PET-OMat-S (machine-learned potential) predicts that Ru<sub>2</sub>Rh<sub>4</sub>InGa<sub>5</sub> intermetallic in I4/mmm has a polycrystalline transverse sound velocity of 2.629 km s⁻¹ and a Debye temperature from elastic constants of 359.9 K. PBEsol predicts that perovskite lanthanum scandate (ε_[010] = +1.2%, uniaxial) has a volume of 13.1 Å³/atom. Experiment gives unstrained LaScO3 (Pnma) a volume of 13.31 Å³/atom (diffraction). PET-OMAD-S (machine-learned potential) gives NbV<sub>2</sub>Mo intermetallic in C2 a largest normal-mode wavenumber at the simulation cell's Brillouin-zone center of 270.2 cm-1 and an alloy formation enthalpy from the Immm parent compounds V<sub>3</sub>Mo and Nb<sub>3</sub>Mo of 43.90 meV/atom. PBEsol gives barium palladium platinum germanide (Ba<sub>2</sub>PdPtGe<sub>6</sub>) in Amm2 a N(E) within ~0.2 eV of E<sub>F</sub> of 0.343 states/eV per atom, a Voigt–Reuss–Hill shear modulus of 44.57 GPa, an E<sub>VRH</sub> of 113.4 GPa, a Poisson's ratio (Hill) of 0.272, an aggregate compressional wave velocity V<sub>P</sub> of 4.231 km s⁻¹ and a polycrystalline transverse sound velocity of 2.367 km s⁻¹. vdW-DF-cx predicts that molybdenum in Fddd has a N(E) within ~0.2 eV of E<sub>F</sub> of 0.751 states/eV per atom and a mean Fermi velocity ⟨v<sub>F</sub>⟩ of 5.072 10⁵ m/s. HSE06 predicts that Ti2Au3 in C2/m (remark: doubtful) has a volume of 17.0 Å³/atom. r²SCAN predicts that wurtsalt ZnZrN2 in P3m1 has a formation energy from the elements of -1.17 eV/atom. HSE06+D3(BJ) gives Pt<sub>2</sub>Se<sub>3</sub>Te in P3m1 (at a pressure of 2 GPa) a volume of 19.5 Å³/atom.